Calculated properties

Task: estimate the PET-MAD-S 1.6 (machine-learned potential) result for AlCaF6 (#225) (+1.5% axial strain along [111] at fixed cross-section) (remark: without LO-TO splitting).
Answer: maximum zone-center phonon frequency (no LO-TO splitting) 590 cm⁻¹

Task: estimate the rVV10 result for NiSi2 (P4/mmm).
Answer: V/N 13.6 A^3/atom
In the lab, NiSi2 (Fm-3m) shows a volume of 13.17 Å³/atom (diffraction).

Task: estimate the PBEsol result for PdPt5Ag2 (Immm) (+1.6% uniaxial strain along [001]).
Answer: lowest Γ-point phonon frequency excluding acoustic modes (imaginary reported as negative) 74.03 cm⁻¹

Q: What does LMBJ give for Hg2SiS4 (#82)?
A: The hole effective mass m_h* harmonically averaged over directions is 1.104 m₀.

Q: What does HSE06+D3(BJ) give for NICl (P-1)?
A: The calculated band gap is 2.44 eV.

Task: estimate the r2SCAN+D3(BJ)-ATM result for Mg6SSe2Te3 (Pm) (+1.2% biaxial strain in the (100) plane).
Answer: mean electronic dielectric constant ε_∞ 4.626 and long-wavelength index of refraction (isotropic average) 2.151

Q: What does MACE-MPA-0 (machine-learned potential) give for Zn2SSe (#115) (at 4.5 gigapascals) (remark: without LO-TO splitting)?
A: The maximum zone-center phonon frequency (no LO-TO splitting) is 324 cm⁻¹.

Q: What does AFQMC give for GaCdPSe (#160)?
A: The cohesive energy per atom is 3.097 eV atom⁻¹.

Task: estimate the r2SCAN result for SnCuBa (#44) (in the unit cell of BaAgSn) (remark: doubtful).
Answer: λ_e-ph 0.274 and electronic mean free path at T = 300 K 12.08 nm

Q: What does BEEF-vdW give for Cu2CaO3 (#59)?
A: The formation enthalpy is -1.43 eV atom⁻¹.

Q: What does LDA give for PbZnTe2 (P3m1)?
A: The V/N is 32.3 A^3/atom.

Q: What does HSE06 give for tin monosulfide (#186) (in the unit cell of SnSe)?
A: The calculated band gap is 0.87 eV.
Experiment gives unstrained SnS (Pnma) a band gap of 1.08 eV (300 K, optical absorption).

Task: estimate the PBEsol result for Co2Ni2GeTi (#99).
Answer: formation enthalpy -0.15 eV atom⁻¹

Q: What does PBEsol give for Zn2AuLaGe (#107)?
A: The bulk resistivity at room temperature is 25.3 micro-ohm cm.

Task: estimate the HSE06 result for tantalum nitride (#109) ((001)-plane biaxial strain: +1.6%).
Answer: calculated E_g (direct) 1.260 eV

Q: What does HSE06 give for Al4Pd2Cu (#65)?
A: The near-Fermi-level density of states (DOS, window half-width ≈ 0.2 eV) is 0.221 states/eV per atom.

Q: What does LDA give for Cu10PtCo (#12)?
A: The net magnetic moment μ is 0.09 μB/atom.

Q: What does r2SCAN give for Cs4Pt2S2TeSe (Cm)?
A: The hole effective mass m_h* harmonically averaged over directions is 1.128 m₀, the Γ-point frequency of the computational cell's topmost phonon branch is 304.2 cm⁻¹ and the formation energy referenced to the Imm2 phases of Cs2PtSSe and Cs2PtSTe is 4.503 meV/atom.

Q: What does optB88-vdW give for strontium metatantalate (#55) (remark: doubtful: it includes the strain energy of another functional's geometry)?
A: The formation enthalpy is -3.32 eV atom⁻¹.

Q: What does PET-OMat-S (machine-learned potential) give for Ru6WNbSi4 (#139) (at 4 gigapascals) (remark: without LO-TO splitting)?
A: The maximum zone-center phonon frequency (no LO-TO splitting) is 409 cm⁻¹.

Task: estimate the CHGNet 0.3.0 (machine-learned potential) result for D022 Pd3Ta ((001)-plane biaxial strain: +3%).
Answer: V/N 15.8 A^3/atom
Experimentally, unstrained Pd3Ta (I4/mmm) has a volume of 15.01 Å³/atom (diffraction).

Q: What does r2SCAN give for Sn3GaCo4 (#47)?
A: The V/N is 14.4 A^3/atom.

Q: What does rVV10 give for In2Al3PAs4 (I-4m2)?
A: The effective mass of electrons is 0.07 m₀.

Q: What does r2SCAN give for CoNi2InSb (P3m1)?
A: The bulk resistivity at room temperature is 17.9 micro-ohm cm.

Task: estimate the PBEsol result for Na2Li2HfO4 (C2/m) (remark: doubtful).
Answer: hole effective mass m_h* harmonically averaged over directions 1.345 m₀

Q: What does r2SCAN give for MgCdO2 (R3m)?
A: The effective mass of electrons is 0.24 m₀.

Q: What does PBEsol give for RbHgBiBr5Cl (P1)?
A: The effective mass of electrons is 0.75 m₀.

Q: What does LAK give for LaRuZn (P-6m2) (remark: doubtful)?
A: The mean magnitude of the group velocity on the Fermi surface is 3.611 10⁵ m/s.

Task: estimate the PBEsol+DMFT result for Al2AgCuCo4 (#65).
Answer: calculated band gap 0.00 eV

Q: What does PET-OMAD-S (machine-learned potential) give for Ga2AlN3 (I-4m2)?
A: The V/N is 11.1 A^3/atom.

Task: estimate the r2SCAN0 result for Sr2GeO4 (Ama2) (-3% biaxial strain in the (010) plane).
Answer: calculated E_g (direct) 5.980 eV

Task: estimate the GLLB-SC result for wurtzite-stannite CdCu2SiS4 (ε_[010] = +0.75%, uniaxial).
Answer: calculated band gap 2.62 eV
In the lab, unstrained CdCu2SiS4 (Pmn21) shows a band gap of 2.52 eV (powder, UV/Vis/NIR diffuse reflectance).